DFT results

intermetallic LiPtGa2 (Fm-3m, #225) / r2SCAN / atomic volume: 14.2 A^3/atom; vs measured: volume = 13.87 Å³/atom (diffraction)
In2NAs (R3m, #160) / PET-MAD-S 1.6 (machine-learned potential) / atomic volume: 21.4 A^3/atom